First-principles data

Compound  Space group  System  Functional  Remark  Result  lab value
Y5Bi4Se (yttrium bismuth selenide)  I4/m  (100) surface plane, film thickness 19.4 Å  hybrid DFT (HSE06)  -  calculated electronic band gap 0.00 eV  -
Ni4Mn3Fe  I4/mmm  -  PET-OMat-S (machine-learned potential)  doubtful: it relaxed to a cell whose proportions differ from the given one's by over 8%  formation enthalpy -0.03 eV/atom  -
Mg4IrRhGe2  P-6m2  (11-20) surface, 4.3 Å film  DFT (r2SCAN)  -  density of states N(E) averaged over approximately EF ± 0.2 eV 0.690 states/eV per atom  -
Ta2NbIn2Se6 (tantalum niobium indium selenide)  C2  lead dopant on a tantalum site, on 1 of 6 sublattice sites  DFT (r2SCAN)  -  density of states N(E) averaged over approximately EF ± 0.4 eV 0.254 states/eV per atom  -
D023 ZrAl3  I4/mmm  -  PET-OMat-S (machine-learned potential)  -  atomic volume 17.5 Å³/atom  volume = 17.26 Å³/atom (diffraction)
SiSSe  C2/m  -  DD-r2SCANH  -  calculated largest spacing between adjacent energy levels near the Fermi level 3.989 eV; calculated electronic gap between occupied and empty levels 3.989 eV  -
Pb3Sn2STe4  R3m  (11-20) surface, 4.4 Å film  DFT (LDA)  -  VBM depth below vacuum 4.85 eV  -
K2Cu3Ge5O14  P-1  neutral oxygen-site vacancy (site 6 of 7), 48-atom simulation cell, with respect to the elemental phases  r2SCAN+D3(BJ)  -  ΔEf 3.29 eV  -